Simulation summary

Crystal  Space group  Theory  Remark  Bulk modulus [GPa]  measured
Sr4HfPbO8 (strontium hafnium lead oxide)  P2/m  GGA-PBEsol  -  111  -
Sc4CS2  Cmmm  SevenNet-l3i5 (machine-learned potential)  -  71  -
NiAlSb  F-43m  LDA  -  121  -
CaMg3H4N4  P2  AM05  -  71  -
ordered Al1.5Ga0.5SSe2  Cm  MACE-MPA-0 (machine-learned potential)  -  26  -
Hf-V-Mo-Ga compound Hf2VMoGa2  P-4m2  HSE  -  162  -
Y4CS2  Cmmm  SevenNet-l3i5 (machine-learned potential)  -  47  -
MgPbSn4Se3S3  P2/m  MACE-MPA-0 (machine-learned potential)  -  43  -
Bi2InSbSe6  Pm  GGA-PBEsol  -  30  -
ordered YAl0.5In0.5O3  P21/c  GGA-PBEsol  -  183  -
Cs5HBr4  C2/m  SevenNet-l3i5 (machine-learned potential)  -  11  -
ordered Li2S0.5Se0.5  P4/mmm  LDA  -  42  -
HfWGeSi3  P4mm  GGA-PBEsol  -  174  -
ZnLuGaSe2STe  P1  PET-MAD-S 1.6 (machine-learned potential)  -  32  -
CoIn2  I4/mcm  SevenNet-0 (machine-learned potential)  -  59  -
Na3Ca3AsSb2  P-62m  PET-OMat-S (machine-learned potential)  -  34  -
Ti3VMo2Ru2N4  C2  GGA-PBEsol  doubtful: it relaxed to a cell whose proportions differ from the given one's by over 8%  233  -
In2Ga3BAs6  Pmm2  GGA-PBEsol  -  69  -
Sr-La-Hg compound SrLa2Hg3  P4/mmm  PET-OMAD-S (machine-learned potential)  -  47  -
Sc-Ti-In-Al compound ScTiInAl  I4/mmm  PET-OMat-S (machine-learned potential)  -  79  -
ordered AlP0.5As0.25Sb0.25  Amm2  N12  -  76  -
Cu-Pt-Al compound CuPt3Al8  Pm-3m  MACE-MPA-0 (machine-learned potential)  -  114  -
W-Ta compound W2Ta3  C2/m  SevenNet-0 (machine-learned potential)  -  239  Ta0.6W0.4 (alloy, Im-3m): bulk modulus 237.9 GPa (298 K, ultrasonic pulse superposition)
W4SiC3  Fmm2  GGA-PBEsol  -  332  -